DFT results

Task: estimate the PBEsol result for 2H-CuAlO2.
Answer: lowest optical phonon at the zone centre (negative if imaginary) 72.19 cm⁻¹ and mean electronic relative permittivity 5.652
When CuAlO2 (R-3m) is measured, the electronic permittivity is 5.1 (single crystal, in the basal plane, fit to refractive-index dispersion from interference fringes).

Task: estimate the LDA result for BaSrHf2O6 in No. 225.
Answer: lowest optical phonon at the zone centre (negative if imaginary) -140.5 cm⁻¹

Task: estimate the MACE-MPA-0 (machine-learned potential) result for Cd3MgZn2O6 in No. 157 (+1% [11-20] uniaxial strain).
Answer: lowest optical phonon at the zone centre (negative if imaginary) 71.67 cm⁻¹

Task: estimate the BLYP result for cubic perovskite RbBiO3 in No. 221 (fixed CsBiO3 cell).
Answer: lowest optical phonon at the zone centre (negative if imaginary) 70.77 cm⁻¹

Q: What does PBEsol give for HgSrN in No. 131?
A: The lowest optical phonon at the zone centre (negative if imaginary) is 34.45 cm⁻¹.

Q: What does PBEsol give for InGaAlP3 in No. 156 (+2% biaxial strain parallel to (0001))?
A: The lowest optical phonon at the zone centre (negative if imaginary) is 58.20 cm⁻¹.

Task: estimate the r2SCAN+D3(BJ) result for α-Rh2O3 (+1% biaxial strain parallel to (0001)).
Answer: lowest optical phonon at the zone centre (negative if imaginary) 201.7 cm⁻¹

Task: estimate the PET-OMat-S (machine-learned potential) result for ScInN2 in No. 187 (+1.2% [0001] uniaxial strain).
Answer: lowest optical phonon at the zone centre (negative if imaginary) 62.30 cm⁻¹

Q: What does PET-MAD-S 1.6+D3(BJ) (machine-learned potential) give for Ga2TeSe in No. 187 (3 GPa)?
A: The lowest optical phonon at the zone centre (negative if imaginary) is 29.52 cm⁻¹.

Task: estimate the PBE result for Na2TaNbO6 in No. 146 (+3% biaxial strain parallel to (0001)).
Answer: lowest optical phonon at the zone centre (negative if imaginary) 37.07 cm⁻¹

Task: estimate the MACE-MPA-0 (machine-learned potential) result for ThNi2 in Fd-3m.
Answer: lowest optical phonon at the zone centre (negative if imaginary) 58.43 cm⁻¹

Task: estimate the MACE-MPA-0 (machine-learned potential) result for W2Mo2GeSi7 in No. 6.
Answer: lowest optical phonon at the zone centre (negative if imaginary) 123.0 cm⁻¹

Task: estimate the GFN1-xTB (tight binding) result for rhombohedral Bi2Se3 (3 GPa).
Answer: lowest optical phonon at the zone centre (negative if imaginary) 49.22 cm⁻¹

Task: estimate the SevenNet-l3i5+D3(BJ) (machine-learned potential) result for a sheet of GaTe (+6% biaxial strain in its plane).
Answer: lowest optical phonon at the zone centre (negative if imaginary) 32.98 cm⁻¹

Q: What does LDA give for Ga3P2As in No. 156 (+1.5% [0001] uniaxial strain)?
A: The lowest optical phonon at the zone centre (negative if imaginary) is 63.85 cm⁻¹.

Task: estimate the PBEsol+D3(BJ) result for GaAlN2 in No. 160 (+6.75% shear deformation between [11-20] and [1-100]).
Answer: lowest optical phonon at the zone centre (negative if imaginary) 170.6 cm⁻¹